DFT results

Formula	Space group	System	experiment	Theory	Bulk elastic modulus [GPa]
Au₅Cu₃Sn₈	C2/m, #12	-	-	DFT (PBE)	75
TiAs	Fm-3m	-	-	AM05	128
In₄As₃P	P-43m, #215	-	-	GFN1-xTB (tight binding)	56
Cd₂STe	P-4m2, #115	-	-	PBE+D3	48
AgScS₂	R3m, #160	-	-	DFT (PBE)	68
Sc3SnGe	Pm-3m	-	-	DFT (PBE)	64
Ti₃Mo₃Al₂C₄	P3m1, #156	-	-	PET-OMat-S (machine-learned potential)	179
PtPd₃GeSi₃	Pm, #6	-	-	MACE-MPA-0 (machine-learned potential)	144
rock-salt LaS	Fm-3m	-	bulk modulus = 83 GPa (fcc)	DFT (PBE)	81
TiGeO4	Cmmm	on the lattice of SnGeO4	-	DFT (PBEsol)	158
Ti3GaO6	R3	-	-	SevenNet-l3i5 (machine-learned potential)	187
TaNbN₂	Pc, #7	-	-	MACE-MPA-0 (machine-learned potential)	351
wurtzite aluminum arsenide	-	-	AlAs (zincblende, F-43m): bulk modulus = 74 GPa	r2SCAN meta-GGA	76
Zn₈S₃Se₃Te₂	P3m1, #156	-	-	PET-OMat-S (machine-learned potential)	55
rock-salt LaSe	Fm-3m	-	bulk modulus = 74 GPa (powder, synchrotron X-ray diffraction in a diamond anvil cell)	DFT (PBE)	69
Cs₃CdCl₅	I4/mcm, #140	-	-	SevenNet-l3i5+D3(BJ) (machine-learned potential)	12
YI	P-3m1	-	-	r2SCAN+D3(BJ)	24
K₂Na₂PBr	P4mm, #99	-	-	DFT (PBE)	15
Li2InAlSe4	I-4	-	-	PET-MAD-S 1.6 (machine-learned potential)	36
Al₃P₂As	Imm2, #44	-	-	DFT (PBEsol)	82
HfZrN₂	P3m1, #156	-	-	PET-OMat-S (machine-learned potential)	243
SnSi₄C₅	Cm, #8	-	-	PET-MAD-S 1.6 (machine-learned potential)	195
cubic perovskite barium zirconate	-	optimized from Pm-3m input geometry	-	DFT (PBE)	149
NbMo	Pm-3m, #221	-	-	MS2	226